With PBE, we obtain for Mn3Co3Sn2 in Amm2 (-2% biaxial strain in the (001) plane) a volume per atom of 13.5 Å³ per atom.
Calculations on rhombohedral Ni3Fe in #166 (ε_[0001] = -3.6%, uniaxial) with EAM (force field) yield a volume per atom of 10.8 Å³ per atom. As measured, unstrained Ni3Fe (Pm-3m) has a volume of 11.14 Å³/atom (diffraction).